Simulation summary

Calculations on MoNiAs (space group Pnma) with PBE yield a bulk modulus B of 204 GPa. Calculations on HfIrSi (space group P-62m) with r²SCAN yield a crystal density of 14.12 g/cm³, a formation energy with respect to competing phases of 29 meV atom⁻¹, a cohesive energy (E<sub>coh</sub>) of 7.18 eV/atom and a N(E<sub>F</sub>) of 0.42 per eV per atom. With HSE06, we obtain for CuP<sub>2</sub> (space group P2<sub>1</sub>/c) a volume per atom of 16 Å³/atom. When it is measured, the volume is 16.14 Å³/atom (diffraction). Calculations on RbSrOsO<sub>4</sub> (space group P4/nmm) with r²SCAN yield a magnetic energy difference ΔE = E<sub>other</sub> − E<sub>FM</sub> (lowest-energy other order) of -160 meV per magnetic atom. Calculations on SrSiH<sub>6</sub> (space group C2/c) with PBE yield a volume per atom of 10 Å³/atom. Calculations on CaCd<sub>2</sub>S<sub>3</sub> (space group P-3m1) with r²SCAN+rVV10 yield a volume per atom of 21 Å³/atom. Calculations on BaAu<sub>2</sub>SnTe<sub>4</sub> (space group I222) with r²SCAN+rVV10 yield a formation energy per atom of -0.6 eV/atom. With HSE06, we obtain for Sn<sub>2</sub>ClF<sub>7</sub> (space group P-4m2) a theoretical energy band gap of 3.7 eV. Calculations on Bi2Si2O7 (space group C2) with r²SCAN yield a volume per atom of 16 Å³/atom. Calculations on Cs2TlBiBr6 (space group C2/m) with evGW0 yield a theoretical energy band gap of 5.2 eV. Calculations on ordered CeSb<sub>0.5</sub>As<sub>0.5</sub> (space group R-3m) with r²SCAN+rVV10 yield a crystal density of 6.48 g/cm³, a formation energy with respect to competing phases of 18 meV atom⁻¹, a cohesive energy (E<sub>coh</sub>) of 5.16 eV/atom and a N(E<sub>F</sub>) of 0.68 per eV per atom. Calculations on RbSnF<sub>3</sub> (space group P6<sub>3</sub>mc) with r²SCAN yield a magnetic moment per atom of 0.0 μB per atom. With r²SCAN+rVV10, we obtain for CaZnSn (space group P63mc) a volume per atom of 23 Å³/atom. Experimentally, CaZnSn (P63mc) has a volume of 23.86 Å³/atom (diffraction). Calculations on Heusler Ru<sub>2</sub>TiSn with r²SCAN yield a formation energy per atom of -0.6 eV/atom. Calculations on Na2C2O5 (space group C2) with HSE06 yield a magnetic moment per atom of 0.0 μB per atom. Calculations on ordered Sr<sub>0.5</sub>Ca<sub>0.5</sub>SiN<sub>2</sub> (space group P222<sub>1</sub>) with r²SCAN yield a crystal density of 3.96 g/cm³ and a cohesive energy (E<sub>coh</sub>) of 5.42 eV/atom.